* MgSiO3 (space group R32): rigid-ion Morse (force field) average volume per atom 9.1 Å^3/atom [measured: MgSiO3 (Pbca): volume = 10.41 Å³/atom (diffraction)]
* HgMn2F6 (space group P42/mnm): PBE+U average volume per atom 14.9 Å^3/atom
* WHfO5 (space group I4mm): r²SCAN average volume per atom 19.2 Å^3/atom
* WMoO6 (space group Pmm2): GGA-PBE average volume per atom 14.4 Å^3/atom
* C3Si2 (space group R3m): LDA average volume per atom 9.4 Å^3/atom
* PtSeTe (space group P3m1), -3.6% biaxial strain in the (10-10) plane: optB88-vdW average volume per atom 23.0 Å^3/atom
* SnO2 (space group C2/c): GGA-PBE average volume per atom 16.9 Å^3/atom [measured: SnO2 (P42/mnm): volume = 11.92 Å³/atom (diffraction)]
* Cd2InAlO5 (space group P63/mmc): MACE-MPA-0 (machine-learned potential) average volume per atom 13.6 Å^3/atom
* SrGeN2 (space group P4/nmm): GGA-PBE average volume per atom 14.4 Å^3/atom
* ordered SnMoS0.5Se3.5 (space group P3m1): LDA average volume per atom 21.6 Å^3/atom
* ordered Li2Sn0.5Si0.5P2 (space group Amm2): GGA-PBEsol average volume per atom 18.0 Å^3/atom
* MoW6 (space group R-3), under biaxial strain of +4.5% in the (0001) plane: EAM (force field) average volume per atom 16.8 Å^3/atom
* D022 niobium trialuminide (space group I4/mmm): GGA-PBEsol average volume per atom 15.6 Å^3/atom
* Al2Cu3Rh3 (space group R-3m): MACE-MPA-0 (machine-learned potential) average volume per atom 13.6 Å^3/atom
* ordered In0.5Ga0.5As (space group Pm): PBE+D3(BJ) average volume per atom 25.9 Å^3/atom
* Cd2GeZnSe4 (space group Amm2), at p = 6 GPa: PBE+D3(BJ) average volume per atom 20.0 Å^3/atom
* InGaAlSb3 (space group P3m1): GGA-PBEsol average volume per atom 30.7 Å^3/atom
* A15 Nb3Al (space group Pm-3n), +0.5% biaxial strain in the (110) plane: GGA-PBEsol average volume per atom 17.0 Å^3/atom
* Ta2CuLaO7 (space group I-4m2): r²SCAN average volume per atom 13.2 Å^3/atom
* CuBO2 (space group I-42d): MACE-MPA-0 (machine-learned potential) average volume per atom 8.5 Å^3/atom
* ordered InP0.25As0.5Sb0.25 (space group R3m), under biaxial strain of -1.5% in the (0001) plane: GFN1-xTB (tight binding) average volume per atom 28.7 Å^3/atom
* LiNa2SbO4 (space group P-6m2), under biaxial strain of -1% in the (0001) plane: r2SCAN+D3(BJ) average volume per atom 12.4 Å^3/atom
* L12 yttrium trialuminide: PET-OMat-S (machine-learned potential) average volume per atom 19.4 Å^3/atom
* NbAlSr3O7 (space group I4mm), under biaxial strain of -0.5% in the (001) plane: GGA-PBEsol average volume per atom 12.9 Å^3/atom
* ordered Ge0.125Si0.875 (space group R3): GFN1-xTB (tight binding) average volume per atom 20.5 Å^3/atom
* ordered GaAs0.25Sb0.75 (space group Cm), at p = 1 GPa: r²SCAN average volume per atom 26.8 Å^3/atom
* Ag2Cu3Se4 (space group P-43m), +1.6% biaxial strain in the (001) plane: SevenNet-l3i5 (machine-learned potential) average volume per atom 22.2 Å^3/atom
* AlB7P8 (space group Imm2), at p = 0.5 GPa: optB88-vdW average volume per atom 17.2 Å^3/atom
* tungsten mononitride (space group I4/mmm), under biaxial strain of -1.2% in the (001) plane: LDA average volume per atom 11.3 Å^3/atom [measured: unstrained WN (P-6m2): volume = 10.23 Å³/atom (diffraction)]
* Al2YLuO6 (space group P-3m1): GGA-PBE average volume per atom 11.7 Å^3/atom
* ordered ZrGe0.5Si0.5Te4 (space group Pmmm): GGA-PBE average volume per atom 31.9 Å^3/atom
* ordered LiCl0.25I0.75 (space group Cm), at p = 0.5 GPa: GGA-PBEsol average volume per atom 28.1 Å^3/atom